rhombohedral Ga$_3$InO$_6$ (R3, #146)
functional: WC
effective mass of electrons: 0.21 m0

tetragonal HgCdS$_2$ (P-4m2, #115), (001) in-plane biaxial strain of -1.5%
functional: HSE06
calculated min. direct gap: 0.910 eV

tetragonal Ga$_4$Pd$_4$ZrSr (P4mm, #99), (001) in-plane biaxial strain of -1.5%
functional: PET-OMat-S (machine-learned potential)
E$_{strained}$ − E$_{unstrained}$: 0.690 meV/atom
mean biaxial stress (tension positive): -0.370 GPa

LaY3O6 (R3)
functional: r2SCAN
effective mass of electrons: 0.61 m0

trigonal Zn$_3$Cd$_2$MgSe$_6$ (P31m, #157)
functional: PET-OMat-S+D3(BJ) (machine-learned potential)
V/N: 25 Å³ per atom

tetragonal CuKH$_3$ (I4/mcm, #140), -2.4% uniaxial strain parallel to [110]
functional: PBEsol
V/N: 11 Å³ per atom

TiAlO₃ (No. 148)
functional: PBEsol
remark: doubtful: the average over energy may be far from the value at the Fermi level itself, and can even change the other way
electronic DOS in a window of about ±0.2 eV centered on the Fermi energy: 0.389 states/eV per atom

HfAsI (P3m1)
functional: PBE+D3(BJ)
remark: without LO-TO splitting
top zone-centre optical mode: 214 cm^-1

In$_2$TeSe, 2D slab
functional: r2SCAN
lattice parameter a: 4.203 Å
b-axis lattice constant: 22.49 Å
mean nearest-neighbour distance: 2.738 Å
thickness d from the bottommost to the topmost atom: 3.894 Å
minimum first-shell distance around Te: 2.841 Å
distance from Te to its farthest first-shell neighbor: 2.905 Å

Al4TeSeS2 (P3m1), +3% uniaxial strain along [11-20]
functional: PBE+D3(BJ)
V/N: 25 Å³ per atom

V2Ni (Fm-3m)
functional: MEAM (force field)
B$_0$: 148 GPa

tetragonal ZnCuS$_2$ (P-4m2, #115)
functional: PBEsol
B$_0$: 86 GPa

YSc3AlN5 (Cm), +0.5% biaxial strain in the (010) plane
functional: PBEsol
ε$_⊥$ (normal to the (010) plane): -0.319 %

rhombohedral copper antimony ditelluride (R3m, #160)
functional: PET-OMAD-S (machine-learned potential)
formation energy per atom: 0.1 eV atom⁻¹

PtPdSi (I-4m2), on the lattice of PtNiSi
functional: WC
electronic DOS in a window of about ±0.2 eV centered on the Fermi energy: 0.389 states/eV per atom
average electron speed at the Fermi level: 7.000 10⁵ m/s

TiO2 (P42/nmc), on the lattice of ZrO2
functional: WC
calculated E$_{gap}$: 1.7 eV
measured: TiO2 (TiO2(B)): band gap = 3.0 eV (n-type)

hexagonal Sn$_4$Ru$_6$YLa (P6/mmm, #191)
functional: WC
net magnetization: 0.1 Bohr magnetons per atom

monoclinic SnSi$_3$C$_2$Ge$_2$ (Cm, #8), (001) in-plane biaxial strain of +0.5%
functional: r2SCAN
lattice parameter a: 11.70 Å
b-axis lattice constant: 3.639 Å
lattice parameter c: 6.317 Å
D$_{calc}$: 4.660 g/cm³
mean nearest-neighbour distance: 2.062 Å
minimum first-shell distance around Si: 1.899 Å

ilmenite-type LiNbO3 (R-3)
functional: WC
calculated E$_{gap}$: 3.9 eV
measured: LiNbO3 (R3c): band gap = 4.0 eV (approximate value)

hexagonal MoWS$_4$ (P-6m2, #187), (0001) in-plane biaxial strain of -3%
functional: PBE+D3(BJ)
V/N: 16 Å³ per atom

SnSi5C6 (Cm), -1.2% biaxial strain in the (001) plane
functional: GFN1-xTB (tight binding)
effective mass of electrons: 0.44 m0

trigonal MoPtSe$_2$Te$_2$ (P3m1, #156)
functional: PBE+D3(BJ)
D$_{calc}$: 8.810 g/cm³
mean nearest-neighbour distance: 2.604 Å
lattice parameter a: 3.464 Å
lattice parameter c: 12.77 Å
average Pt-site bond length (6 nearest neighbors): 2.628 Å

Co4HfNbSi4 (Cmmm), +1.6% biaxial strain in the (010) plane
functional: PBEsol
electronic DOS in a window of about ±0.2 eV centered on the Fermi energy: 0.582 states/eV per atom

wurtzite cadmium sulfide (P6$_3$mc, #186), (0001) in-plane biaxial strain of +1.6%
functional: Stillinger-Weber (force field)
V/N: 25 Å³ per atom
measured: unstrained CdS (P63mc): volume = 25.12 Å³/atom (diffraction)